With DFT-r2SCAN, we obtain for the (11-20) surface of Pb3C2Ge (space group P3m1) (8.0 Å film) an ionization energy of 4.31 eV. With PET-MAD-S 1.6 (machine-learned potential), we obtain for In2GaAlN4 (space group #82) a volume of 13.0 Å³ per atom. With PET-MAD-S 1.6 (machine-learned potential), we obtain for the (11-20) surface of NbSiC2 (space group R3m) (8.0 Å film) a surface energy of 2.06 J/m². Calculations on a sheet of beta-V2O5 (space group P21/m) (1 layer) with optB88-vdW yield an electron affinity of 7.33 eV. Experiment gives V2O5 (Pmmn) an electron affinity of 6.46 eV. With DFT-PBEsol, we obtain for a neutral Al vacancy (VAl) (site 2 of 3) in ordered In0.25Al0.75N (space group #156) (32-atom host supercell) a mean outward shift of the defect site's first shell of neighbours of 0.215 Å and a largest shift of a host atom of 0.223 Å. Calculations on a neutral Te antisite on the Nb site (TeNb) in NbWTe4 (space group #187) (24-site supercell, all Δμ = 0 relative to the elemental phases) with DFT-r2SCAN (remark: doubtful: it includes the strain energy of another functional's geometry) yield a formation energy of 3.50 eV. With DFT (LDA), we obtain for c-Si a volume of 19.8 Å³ per atom. When Si (Fd-3m) is measured, the volume is 20.02 Å³/atom (298 K, diffraction). Calculations on the (110) surface of PbSnTe2 (space group #123) (9.5 Å thick film) with DFT-r2SCAN yield a mean distance to the nearest neighbour of 3.115 Å, a distance between the film's outermost nuclei of 6.430 Å and a shortest distance between two atoms of 3.026 Å. Calculations on substitutional P on the Si site (PSi) (site 5 of 6) in ordered Ge0.625Si0.375 (space group #8) (16.7% P doping) with DFT-r2SCAN yield a theoretical gap between filled and empty levels of 0.000 eV. Calculations on the (100) surface of ZrTiGe2Si2 (space group #5) (8.7 Å thick film) with DFT-PBE yield a density of states within about 0.2 eV of the Fermi level of 0.459 states/eV per atom. Calculations on a film with its surfaces parallel to the (10-10) planes of AlAs (≈14 Å thick, As → N substitution at the outermost As sites) with DFT-HSE06 yield an electron affinity of 3.58 eV. Calculations on the (100) surface of ordered InSe0.5S0.5 (space group #31) (6.1 Å thick film) with HSE06@PBE yield an electron affinity of 4.64 eV. Calculations on the (11-20) surface of ordered AlP0.5As0.5 (space group #160) (5.9 Å thick film) with PW91 yield an electron affinity of 5.15 eV. Calculations on the (100) surface of α-CdSO4 (16.3 Å thick film) with DFT-PBEsol yield a surface energy of 0.39 J/m². Calculations on a neutral Ge vacancy (VGe) in chalcopyrite ZnGeAs2 (32-site supercell, all Δμ = 0 relative to the elemental phases) with DFT-r2SCAN (remark: doubtful: it includes the strain energy of another functional's geometry) yield a formation energy of 3.41 eV. With SevenNet-l3i5 (machine-learned potential), we obtain for FeNi2 (space group #139) (remark: without LO-TO splitting) a highest zone-center phonon of 302 cm⁻¹. Calculations on a sheet of Ga2SeS (space group R3m) (1 layer) with PBE+D3(BJ) yield a cleavage energy of 0.29 J/m². Calculations on Zr4PtPd3SiGe3 (space group Pm) with DFT-PBE yield a theoretical band gap of 0.00 eV. Calculations on the (110) surface of rock-salt HfN (11.3 Å thick film) with DFT-r2SCAN yield a density of states within about 0.2 eV of the Fermi level of 0.434 states/eV per atom. Calculations on the (11-20) surface of PbSnSTe (space group #160) (4.4 Å thick film) with HSE06@PBE yield an ionization energy of 5.07 eV. Calculations on the (111) surface of L12 MnPt3 (space group #221) (6.7 Å thick film) with DFT-PBEsol yield a magnetic moment of 1.11 μB per atom. With PET-MAD-S 1.6 (machine-learned potential), we obtain for a nanosheet of HfZrSe3Te (space group #6) (1 layer thick) (remark: doubtful: it includes the strain energy of another functional's geometry) a formation energy of -1.40 eV per atom. With PET-MAD-S 1.6 (machine-learned potential), we obtain for InGa2As3 (space group #156) a volume of 24.7 Å³ per atom. With PBE0@PBE, we obtain for a neutral S vacancy (VS) (next to 2 Sn and 1 Zr) in a sheet of ZrSn2S6 (27-atom host supercell) a theoretical widest gap near the Fermi level of 2.172 eV and a theoretical gap between filled and empty levels of 2.172 eV.